First-principles data

[r2SCAN] Pt₅Au in P4/mmm, point defect Al_Pt (site 3 of 3), 1 in 20: unit-cell edge length a = 2.803 Å, c-axis length = 11.89 Å, average distance from the dopant site to its 12 nearest neighbors = 2.749 Å, relative change in volume per atom = -0.510 %
[r2SCAN] ordered Ta₁.₆Nb₀.₄C in P1̄: unit-cell edge length a = 3.116 Å, lattice parameter b = 7.320 Å, c-axis length = 9.615 Å
[r2SCAN] ZnHfN₂ in I4̄2d: unit-cell edge length a = 4.701 Å, c-axis length = 9.728 Å
[r2SCAN+rVV10] Sn4PtSe10 in P-3m1: unit-cell edge length a = 3.803 Å, c-axis length = 30.24 Å
[r2SCAN+rVV10] TiMo₃Se₂Te₆ in P3m1, point defect Cl_Te (site 1 of 6), 1 in 18: unit-cell edge length a = 3.520 Å, c-axis length = 27.48 Å, average distance from the dopant site to its 3 nearest neighbors = 2.492 Å, relative change in volume per atom = -1.098 %
[PBEsol] Ru₂Si in Pnma, point defect Fe_Ru (site 2 of 2), 1 in 16: unit-cell edge length a = 5.243 Å, lattice parameter b = 3.967 Å, c-axis length = 7.358 Å, average distance from the dopant site to its 13 nearest neighbors = 2.649 Å, relative change in volume per atom = -0.824 %
[r2SCAN] Mg₃Cd₄S₆Se in Cm, point defect Cl_S (site 2 of 6), 1 in 12: unit-cell edge length a = 13.78 Å, lattice parameter b = 4.158 Å, c-axis length = 12.37 Å, average distance from the dopant site to its 4 nearest neighbors = 2.715 Å, relative change in volume per atom = 2.350 %
[r2SCAN] stannite-type copper cadmium tin selenide, point defect Pb_Cu, 1 in 8: unit-cell edge length a = 5.940 Å, c-axis length = 11.70 Å, average distance from the dopant site to its 4 nearest neighbors = 2.895 Å, relative change in volume per atom = 5.090 %
[r2SCAN+D3(BJ)] In₇GaSe₄S₄ in P3m1, point defect Sb_S (site 2 of 4), 1 in 12: unit-cell edge length a = 3.945 Å, c-axis length = 32.91 Å, average distance from the dopant site to its 3 nearest neighbors = 2.738 Å, relative change in volume per atom = 1.277 %
[r2SCAN] Na2NiCrF7 in Imma (remark: not the ground state): unit-cell edge length a = 7.147 Å, lattice parameter b = 10.21 Å, c-axis length = 7.395 Å; vs measured: a = 7.183, b = 10.224, c = 7.414 Å (diffraction, on the paper's own axes)
[r2SCAN] ordered Hf₀.₂₅Zr₀.₇₅ in Pmm2: unit-cell edge length a = 3.232 Å, lattice parameter b = 5.127 Å, c-axis length = 5.603 Å
[r2SCAN] cubic perovskite strontium ferrate(IV) in Pm3̄m: unit-cell edge length a = 3.828 Å, density = 5.667 g/cm3, mean nearest-neighbor separation = 2.073 Å, Sr–neighbour distance averaged over the 12 closest atoms = 2.707 Å; vs measured: a = 3.869 Å (perovskite, cubic or pseudocubic perovskite cell), density 5.488 g/cm³ (perovskite, from unit-cell volume)
[r2SCAN] Ni4PdAl3 in P4/mmm: unit-cell edge length a = 3.844 Å, c-axis length = 6.473 Å, density = 7.330 g/cm3, mean nearest-neighbor separation = 2.474 Å, Al–neighbour distance averaged over the 12 closest atoms = 2.564 Å
[PBEsol] Ba₃NiO₄ in R3̄c, point defect Na_Ni, 1 in 4: unit-cell edge length a = 7.839 Å, c-axis length = 16.33 Å, average distance from the dopant site to its 3 nearest neighbors = 2.135 Å, relative change in volume per atom = 1.556 %
[HSE06] AuGaSe2 in Pna21: unit-cell edge length a = 6.802 Å, lattice parameter b = 8.848 Å, c-axis length = 6.795 Å, density = 6.896 g/cm3, mean nearest-neighbor separation = 2.428 Å, shortest nearest-neighbor distance = 2.417 Å
[PBEsol] inverse Heusler Mn₂CoGa, point defect Ru_Co, 1 in 8 (remark: doubtful): unit-cell edge length a = 5.692 Å, average distance from the dopant site to its 8 nearest neighbors = 2.520 Å, relative change in volume per atom = 1.514 %